Computed values

Task: estimate the r2SCAN+D3(BJ) result for the calcium thorium iodide CaThI₆ [C2/m, no. 12].
Answer: conduction-band effective mass 1.07 m₀

Task: estimate the DFT (PBEsol) result for intermetallic BaScAu [P4/nmm, no. 129].
Answer: N(E) within ~0.2 eV of EF 1.460 states/eV per atom, GH 11.81 GPa, Hill-averaged Young's modulus 32.41 GPa, elastic stiffness c11 58.66 GPa, elastic stiffness c12 35.98 GPa and elastic stiffness c13 33.36 GPa

Q: What does r2SCAN+rVV10 give for a sheet of WMoS2Se2 [Pmc21] (1 layer)?
A: The harmonic average of the effective mass of holes over crystal directions is 0.493 m₀.

Q: What does r2SCAN+rVV10 give for the (110) surface of intermetallic Mn₂ZnGa [Fm-3m, no. 225] (4.1 Å film)?
A: The surface energy σ is 1.45 J/m2.

Q: What does DFT (r2SCAN) give for K substituting for Ca in CaF2 [Fm-3m] (12.5% K)?
A: The unit cell dimension a is 5.511 Å, the average distance from the dopant site to its 8 nearest neighbors is 2.575 Å and the volumetric strain based on volume per atom is 4.002 %.

Task: estimate the DFT (r2SCAN) result for the (110) surface of Tl₂GeF₆ (thallium hexafluorogermanate) [Fm-3m, no. 225] (9.0 Å film).
Answer: ionization potential 8.10 eV

Q: What does DFT (r2SCAN) give for a Pd atom occupying a Cu lattice site (Pd_Cu) in iridium rhodium copper silicide IrRhCuSi [F-43m, no. 216] (1 in 8)?
A: The N(E) within ~0.4 eV of EF is 0.477 states/eV per atom.

Task: estimate the PET-MAD-S 1.6 (machine-learned potential) result for an I atom occupying a Te lattice site (I_Te) in WC-type zirconium monotelluride (1 in 18).
Answer: ΔE_sub 1.48 eV

Q: What does optB88-vdW give for the calcium iridium nickel phosphide CaIrNiP₂ [I-4m2, no. 119]?
A: The ΔEf is -0.81 eV atom⁻¹.

Q: What does SOGGA11 give for the thallium mercury indium bromide TlHgInBr₆ [P312, no. 149] (remark: doubtful: it relaxed to a cell whose proportions differ from the given one's by over 8%)?
A: The calculated band gap Eg is 2.60 eV.

Q: What does rVV10 give for a Gd atom occupying a Ta lattice site (Gd_Ta) (site 2 of 2) in 4Hb-tantalum disulfide [P6₃/mmc, no. 194] (25% Gd)?
A: The N(E) within ~0.4 eV of EF is 0.635 states/eV per atom, the spin polarization near EF is 12.62 %, the total spin magnetic moment of the cell is 6.308 Bohr magnetons and the largest single-site spin moment (m_max) is 6.874 Bohr magnetons.

Task: estimate the LAK result for scheelite-type yttrium orthovanadate [I4₁/a, no. 88].
Answer: calculated largest Eg near the Fermi energy 3.422 eV and calculated HOMO-LUMO gap 3.422 eV
In the lab, YVO4 (zircon, I41/amd) shows a band gap of 3.8 eV (single crystal, optical absorption and reflectance).